According to PET-OMAD-S+D3(BJ) (machine-learned potential), H3BOF4 (P-1) (at 6 GPa) has an average volume per atom of 7 Å^3/atom. As measured, H3BOF4 (P-1) at ambient pressure has a volume of 9.84 Å³/atom (diffraction).

At the MS-B86bl level, K2NaAsBr2Cl4 (I4/mmm) shows an average volume per atom of 32 Å^3/atom.

At the HISS level, rhombohedral ordered GaAs0.4Sb0.6 (#160) shows an average volume per atom of 26 Å^3/atom.

According to DFT-PBEsol, monoclinic AgNaF2 (#11) (uniaxial strain ε = +2% along [100]) has an average volume per atom of 13 Å^3/atom.

According to DFT-r2SCAN, monoclinic Sn2As2Te5 (#8) has an average volume per atom of 32 Å^3/atom.

According to r2SCAN+SOC, Pd2Cd5Cu (Cmmm) has an average volume per atom of 17 Å^3/atom.

At the DFT-PBEsol level, orthorhombic AgPdZr4 (#65) shows an average volume per atom of 20 Å^3/atom.

According to DFT-PBEsol, tetragonal ordered Ge0.2Si0.8C (#119) has an average volume per atom of 11 Å^3/atom.

At the rVV10 level, monoclinic HfCl2IBr (#7) shows an average volume per atom of 32 Å^3/atom.

According to DFT-HSE06, orthorhombic MoYO3 (#62) (uniaxial strain ε = +2.4% along [001]) (remark: not the ground state) has an average volume per atom of 12 Å^3/atom.

According to DFT-r2SCAN, B8 baria (-1% equibiaxial strain in (11-20)) has an average volume per atom of 20 Å^3/atom.

According to HSE06+D3(BJ), orthorhombic ordered TiW0.5Mo0.5SSe3 (#25) (-2% equibiaxial strain in (010)) has an average volume per atom of 18 Å^3/atom.